{"formula": "Cr4 Cu1 In1 S8", "sg": "F-43m", "xc": "r²SCAN", "maximum local spin moment [μ_B]": 2.912, "measured": "ordered moment 2.54 μB (A-site ordered spinel (breathing pyrochlore), for Cr, 2 K, powder neutron diffraction)"}
{"formula": "Ba2TiRuO6", "sg": "P4/mmm", "xc": "PBEsol+DMFT", "largest long-lived d-shell local moment in the paramagnetic state [μ_B]": 0.989, "max. instantaneous d moment [μ_B]": 1.778}
{"formula": "C1 Cl7 N1 Sc5", "sg": "P-1", "case": "far pair", "xc": "MS-B86bl", "electronic DOS in a window of about ±0.4 eV centered on the Fermi energy [states/eV per atom]": 0.287}
{"formula": "Au1 Ca2 Pd1(010) slab", "sg": "P21/m", "case": "4.5 Å film", "xc": "r²SCAN", "workfunction [eV]": 3.12}
{"formula": "Mo1 V4(0001) slab", "sg": "R-3m", "case": "4.3 Å film", "xc": "r²SCAN+SOC", "workfunction [eV]": 3.57}
{"formula": "Ge2 Si1 Ta1", "sg": "P-4m2", "xc": "HSE", "calculated energy gap [eV]": 0.00}
{"formula": "Chevrel-phase NaMo6Se8", "case": "neutral V_Mo, 30-atom cell, from the pure elements", "xc": "r²SCAN+D3(BJ)-ATM", "remark": "doubtful: it includes the strain energy of another functional's geometry", "formation energy E_f [eV]": 2.60}
{"formula": "PdAu4Ag5", "sg": "P4/mmm", "case": "neutral Pd-on-Au antisite (site 2 of 2), 40-atom cell, from the pure elements", "xc": "r²SCAN", "formation energy E_f [eV]": -0.21}
{"formula": "Co1 Sb2 Sm1", "sg": "P4/nmm", "xc": "PBEsol+DMFT", "largest long-lived d-shell local moment in the paramagnetic state [μ_B]": 0.555, "max. instantaneous d moment [μ_B]": 1.456}
{"formula": "Ca3LaSn12", "sg": "P4/mmm", "case": "neutral La-on-Ca antisite (site 1 of 2), 32-atom cell", "xc": "AM05", "electronic DOS in a window of about ±0.4 eV centered on the Fermi energy [states/eV per atom]": 0.478}
{"formula": "alpha-MoO3", "case": "Ag_Mo, 25% Ag", "xc": "DFT-LDA", "net spin magnetic moment per cell [μ_B]": 2.978, "maximum local spin moment [μ_B]": 0.905}
{"formula": "Al1 Gd1 Ni1", "sg": "P-62m", "xc": "SevenNet-0 (machine-learned potential)", "c44 [GPa]": 30.10, "Poisson's ratio (Hill)": 0.389, "polycrystalline P-wave velocity [km s⁻¹]": 4.086, "polycrystalline transverse sound velocity [km s⁻¹]": 1.742, "Debye temperature from elastic constants [K]": 221.4}